Calculations on cubic RbTaO3 with DFT-PBE yield a density of 7.747 g/cm³, a mean distance to the nearest neighbour of 2.203 Å, a lattice constant a of 4.069 Å and a shortest distance from Ta to another atom of 2.035 Å. As measured, it has a = 4.041 Å (300 K, synchrotron powder XRD). With DFT-PBEsol, we obtain for GaSbSTe2 in R3m a density of 6.360 g/cm³, a mean distance to the nearest neighbour of 2.782 Å, a lattice constant a of 3.792 Å, a lattice constant c of 30.11 Å and a mean distance from the Ga site to its 6 nearest neighbours of 2.740 Å. Calculations on C15 ZrMn2 in Fd-3m with DFT-PBE yield a density of 7.731 g/cm³, a mean distance to the nearest neighbour of 2.624 Å, a lattice constant a of 7.017 Å and a mean distance from the Mn site to its 6 nearest neighbours of 2.481 Å. Calculations on In5AlSb2As4 in Pmm2 with DFT-r2SCAN yield a density of 5.349 g/cm³, a mean distance to the nearest neighbour of 2.616 Å, a lattice constant a of 4.383 Å, a lattice constant b of 13.11 Å, a lattice constant c of 6.181 Å and a mean distance from the Sb site to its 4 nearest neighbours of 2.779 Å. With DFT-PBEsol, we obtain for SiGe11 in P3m1 a density of 5.080 g/cm³, a mean distance to the nearest neighbour of 2.439 Å, a lattice constant a of 3.981 Å, a lattice constant c of 19.69 Å and a mean distance from the Si site to its 4 nearest neighbours of 2.422 Å. Calculations on rock salt ZnO in Fm-3m with DFT-PBEsol yield a density of 6.923 g/cm³, a mean distance to the nearest neighbour of 2.137 Å, a lattice constant a of 4.274 Å and a mean distance from the Zn site to its 6 nearest neighbours of 2.137 Å. As measured, ZnO (Fm-3m) has a density of 6.91 g/cm³ (rock salt) and a = 4.28 Å (NaCl type). Calculations on Al in Fm-3m (+1% biaxial strain in the (001) plane) with DFT-PBEsol yield a density of 2.726 g/cm³, a mean distance to the nearest neighbour of 2.848 Å, a shortest distance from Al to its first shell of neighbours of 2.848 Å, a longest distance from Al to its first shell of neighbours of 2.867 Å and a strain normal to the (001) plane of -0.392 %. In the lab, unstrained Al (fcc, Fm-3m) shows a density of 2.7 g/cm³. With DFT-PBE, we obtain for TaNbC2 in Pmma a density of 9.364 g/cm³, a mean distance to the nearest neighbour of 2.137 Å, a lattice constant a of 4.436 Å, a lattice constant b of 3.709 Å, a lattice constant c of 6.421 Å and a mean distance from the C site to its 4 nearest neighbours of 2.160 Å.